With r²SCAN, we obtain for NbRuCuAl (#47) (under biaxial strain of +1.6% in the (001) plane) a lattice constant a of 3.147 Å, a b of 4.317 Å, a c lattice constant of 4.355 Å, a crystal density of 7.987 g/cm3, a mean nearest-neighbor separation of 2.671 Å and a shortest center-to-vertex distance in the Al coordination polyhedron of 2.671 Å. With PBEsol, we obtain for K2NiF4-type dibarium stannate (under biaxial strain of +3% in the (001) plane) an out-of-plane strain ε<sub>⊥</sub> for the (001) orientation of -1.956 %. Calculations on InAlAsBi (#160) with PBE+D3(BJ) (remark: doubtful) yield a modulus of rigidity (Hill average) of 22.83 GPa, a polycrystalline Young's modulus (Hill) of 59.17 GPa, a single-crystal elastic constant C11 of 83.24 GPa, a single-crystal elastic constant C12 of 35.30 GPa, a single-crystal elastic constant C13 of 26.35 GPa and a single-crystal elastic constant C33 of 91.67 GPa. Calculations on Li3Au (Fm-3m) with revPBE yield a mean atomic volume of 15.8 A^3/atom. Measurements on it find a volume of 15.64 Å³/atom (diffraction). Calculations on cubic CsGeI3 (Pm-3m) with PBEsol yield a theoretical electronic band gap of 0.28 eV. When CsGeI3 (phase not stated) is measured, the band gap is 1.6 eV (298 K, direct, p-type, approximate). Calculations on TiVO<sub>4</sub> (#15) with SevenNet-0 (machine-learned potential) yield a bulk modulus B<sub>0</sub> of 180 GPa. With LDA (VWN), we obtain for 3R-MoS2 (R3m) (+2.25% shear strain between [0001] and [11-20]) (remark: doubtful: the result may have an error that comes from the set-up or the analysis) an electron band mass of 0.60 m₀. In experiments on MoS2 (P63/mmc), the electron mass is 0.85 m_e (approximate, electron-doped surface layer, density of order 1e13 cm-2, ARPES). Calculations on Mo<sub>3</sub>Mn<sub>2</sub>FeB (#227) with PBE yield a magnetic moment per atom of 0.34 Bohr magnetons per atom. Calculations on In2CrF4 (I4/mmm) with r²SCAN yield a DOS within ~0.2 eV of E<sub>F</sub> of 0.332 states/eV per atom and a spin polarisation in the vicinity of the Fermi level of 37.76 %. Calculations on TiTaNbC3 (P3m1) (on the lattice of VTaNbC3) with vdW-DF yield a DOS within ~0.2 eV of E<sub>F</sub> of 0.318 states/eV per atom. Calculations on Cd<sub>2</sub>NF (#164) with LDA (VWN) yield a DOS within ~0.2 eV of E<sub>F</sub> of 0.214 states/eV per atom and a ⟨v<sub>F</sub>⟩ of 2.079 10⁵ m/s. Calculations on manganese gallium nitride (#221) with PBE yield a magnetic moment per atom of 0.58 Bohr magnetons per atom. Calculations on ScB<sub>3</sub>O<sub>6</sub> (#5) with MACE-MPA-0 (machine-learned potential) yield a modulus of rigidity (Hill average) of 23.69 GPa and a polycrystalline Young's modulus (Hill) of 65.39 GPa. Calculations on h-BN-type magnesium monoxide (under 8 GPa pressure) with r²SCAN yield a mean atomic volume of 10.4 A^3/atom. When MgO (Fm-3m) at ambient pressure is measured, the volume is 9.31 Å³/atom (296 K, diffraction). Calculations on Cr3Co3Ir2 (P-6m2) with r²SCAN yield a DOS within ~0.2 eV of E<sub>F</sub> of 1.019 states/eV per atom. Calculations on ordered Ga<sub>0.5</sub>Al<sub>0.5</sub>As<sub>0.5</sub>Sb<sub>0.5</sub> (#160) ((0001)-plane biaxial strain: +2.4%, cell clamped out of plane) with PBE+D4 yield a total energy per atom referenced to zero strain of 12.71 meV/atom and a mean in-plane stress σ<sub>∥</sub> (positive = tensile) of 3.063 GPa. With EAM (force field), we obtain for Fe<sub>2</sub>CoNi<sub>5</sub> (#123) a wavenumber of the lowest-lying optical phonon at the Brillouin zone centre (negative if imaginary) of 112.3 cm⁻¹. With r²SCAN, we obtain for K2TlFeF6 (Fm-3m) a maximum atom-resolved spin moment of 4.270 Bohr magnetons. With r2SCAN+D3(BJ), we obtain for elemental selenium (#152) (under biaxial strain of -0.75% in the (0001) plane) (remark: doubtful: it relaxed to a cell whose proportions differ from the given one's by over 8%) a theoretical min. direct gap of 1.208 eV. In the lab, unstrained Se (P3221) shows a smallest direct gap of 1.95 eV (at an unstated temperature). With PBE, we obtain for Li2PdH4 (I4/mmm) (+1.5% biaxial strain in the (001) plane) a static relative permittivity of 10.3. With revPBE, we obtain for L12-ordered Fe<sub>3</sub>Pt a magnetic moment per atom of 2.15 Bohr magnetons per atom. Measurements on it find a saturation moment per atom of 2.2 μB (Cu3Au (L1_2) type, ordered, extrapolated to 0 K, magnetization). Calculations on ScGa<sub>2</sub>Al<sub>3</sub>N<sub>6</sub> (#8) with PBEsol yield a ⟨d⟩ from the Sc site to its 4 NNs of 2.090 Å. With PBEsol, we obtain for yttrium orthoniobate (#115) (under 8 GPa pressure) a theoretical min. direct gap of 2.130 eV. Experimentally, YNbO4 (monoclinic fergusonite, C2/c) at ambient pressure has a band gap of 4.56 eV (powder, 300 K, diffuse reflectance). Calculations on RuLiGa<sub>2</sub> (#225) with WC yield a DOS within ~0.2 eV of E<sub>F</sub> of 0.409 states/eV per atom and a ⟨v<sub>F</sub>⟩ of 7.193 10⁵ m/s.